* TiCo in Pm-3m, +0.75% biaxial strain in the (001) plane: DFT (r2SCAN) (remark: without LO-TO splitting) maximum zone-center phonon frequency (no LO-TO splitting) 241 cm^-1
* In₂PtBi₂ in #15: PET-OMat-S (machine-learned potential) (remark: without LO-TO splitting) maximum zone-center phonon frequency (no LO-TO splitting) 128 cm^-1
* Sc₂YLuO₆ in #156: SevenNet-l3i5 (machine-learned potential) (remark: without LO-TO splitting) maximum zone-center phonon frequency (no LO-TO splitting) 588 cm^-1
* SnTiO₂ in #174: SevenNet-l3i5 (machine-learned potential) (remark: without LO-TO splitting) maximum zone-center phonon frequency (no LO-TO splitting) 596 cm^-1
* Ni2AuIn3 in Cmmm: PET-OMat-S (machine-learned potential) (remark: without LO-TO splitting) maximum zone-center phonon frequency (no LO-TO splitting) 211 cm^-1
* α-PbO2-type SnO2 in Pbcn: DFT (r2SCAN) (remark: without LO-TO splitting) maximum zone-center phonon frequency (no LO-TO splitting) 744 cm^-1 [experiment: SnO2 (rutile, P42/mnm): highest zone-centre phonon = 782 cm⁻¹ (single crystal, B2g)]
* Li6NiPb2 in P-62m: MACE-MPA-0 (machine-learned potential) (remark: without LO-TO splitting) maximum zone-center phonon frequency (no LO-TO splitting) 327 cm^-1
* BaCoCO₂ in #123: CHGNet 0.3.0 (machine-learned potential) (remark: without LO-TO splitting) maximum zone-center phonon frequency (no LO-TO splitting) 403 cm^-1
* antiperovskite Fe₃GaC: DFT (PBEsol) (remark: without LO-TO splitting) maximum zone-center phonon frequency (no LO-TO splitting) 699 cm^-1
* Lu₂GaAlO₆ in #146: MACE-MPA-0 (machine-learned potential) (remark: without LO-TO splitting) maximum zone-center phonon frequency (no LO-TO splitting) 637 cm^-1
* Pb₂TiVO₆ in #123: PET-OMat-S (machine-learned potential) (remark: without LO-TO splitting) maximum zone-center phonon frequency (no LO-TO splitting) 563 cm^-1
* Zn2NBr in Pnma: MACE-MPA-0+D3(BJ) (machine-learned potential) (remark: without LO-TO splitting) maximum zone-center phonon frequency (no LO-TO splitting) 660 cm^-1
* TiVGeSi₃ in #5: SevenNet-l3i5 (machine-learned potential) (remark: without LO-TO splitting) maximum zone-center phonon frequency (no LO-TO splitting) 426 cm^-1
* tetragonal ZrOS in P4/nmm: DFT (r2SCAN) (remark: without LO-TO splitting) maximum zone-center phonon frequency (no LO-TO splitting) 571 cm^-1
* InAlO₃ in #160: DFT (PBE) (remark: without LO-TO splitting) maximum zone-center phonon frequency (no LO-TO splitting) 630 cm^-1
* Al₄SnO₈ in #12: rigid-ion Morse (force field) (remark: without LO-TO splitting) maximum zone-center phonon frequency (no LO-TO splitting) 909 cm^-1
* SnGeO4 in I-4m2, -1.2% uniaxial strain along [001]: DFT (PBE) (remark: without LO-TO splitting) maximum zone-center phonon frequency (no LO-TO splitting) 749 cm^-1
* MgZn₅O₆ in #146: rigid-ion Morse (force field) (remark: without LO-TO splitting) maximum zone-center phonon frequency (no LO-TO splitting) 653 cm^-1
* PbSi₄C₅ in #160: GFN1-xTB (tight binding) (remark: without LO-TO splitting) maximum zone-center phonon frequency (no LO-TO splitting) 876 cm^-1
* Mn2CoPd in P4/mmm: DFT (PBE) (remark: without LO-TO splitting) maximum zone-center phonon frequency (no LO-TO splitting) 271 cm^-1
* GeZn2PSb in P4mm: PET-OMat-S (machine-learned potential) (remark: without LO-TO splitting) maximum zone-center phonon frequency (no LO-TO splitting) 207 cm^-1
* dolomite CaMgC₂O₆ in #148, -1.2% (0001) biaxial strain: DFT (PBEsol) (remark: without LO-TO splitting) maximum zone-center phonon frequency (no LO-TO splitting) 1450 cm^-1 [experiment: unstrained CaMgC2O6 (R-3): highest zone-centre phonon = 1441 cm⁻¹ (295 K, Raman)]
* WSeTe, freestanding sheet, uniaxial Δa/a0 = +0.75%, with a the shortest lattice vector: CHGNet 0.3.0 (machine-learned potential) (remark: without LO-TO splitting) maximum zone-center phonon frequency (no LO-TO splitting) 237 cm^-1
* Mg4TiSnO8 in F-43m: MACE-MPA-0 (machine-learned potential) (remark: without LO-TO splitting) maximum zone-center phonon frequency (no LO-TO splitting) 708 cm^-1
* CdHgTe₂ in #156, -2% (0001) biaxial strain: Stillinger-Weber (force field) (remark: without LO-TO splitting) maximum zone-center phonon frequency (no LO-TO splitting) 202 cm^-1
* SnSi₇ in #146, constrained to the GeSi₇ lattice: DFT (PBE) (remark: without LO-TO splitting) maximum zone-center phonon frequency (no LO-TO splitting) 487 cm^-1
* InAlP2 in P-4m2, -0.5% uniaxial strain along [110]: GFN1-xTB (tight binding) (remark: without LO-TO splitting) maximum zone-center phonon frequency (no LO-TO splitting) 369 cm^-1
* alpha-quartz silicon(IV) oxide in #154, (0001) biaxial strain, ε∥ = +3.6%, ε⊥ = 0: DFT (PBEsol) (remark: without LO-TO splitting) maximum zone-center phonon frequency (no LO-TO splitting) 1153 cm^-1 [experiment: unstrained SiO2 (P3221): highest zone-centre phonon = 1157 cm⁻¹ (1.5 K, infrared reflectivity fit)]
* silver antimony disulfide (AgSbS₂) in #160: PET-OMat-S (machine-learned potential) (remark: without LO-TO splitting) maximum zone-center phonon frequency (no LO-TO splitting) 302 cm^-1
* Hg7S4Se3 in R3m: PET-MAD-S 1.6+D3(BJ) (machine-learned potential) (remark: without LO-TO splitting) maximum zone-center phonon frequency (no LO-TO splitting) 273 cm^-1
* tantalum(IV) selenide (TaSe₂), freestanding sheet, under an in-plane biaxial strain of +1%: DFT (PBE) (remark: without LO-TO splitting) maximum zone-center phonon frequency (no LO-TO splitting) 242 cm^-1
* Na₆CTe in #187: PET-OMat-S (machine-learned potential) (remark: without LO-TO splitting) maximum zone-center phonon frequency (no LO-TO splitting) 330 cm^-1